First-principles data

La3ReO8 (Cmcm, no. 63) | DFT-r2SCAN | V/N 14.1 Å³ per atom [experimental value: La3ReO8 (P21/m): volume = 13.90 Å³/atom (diffraction)]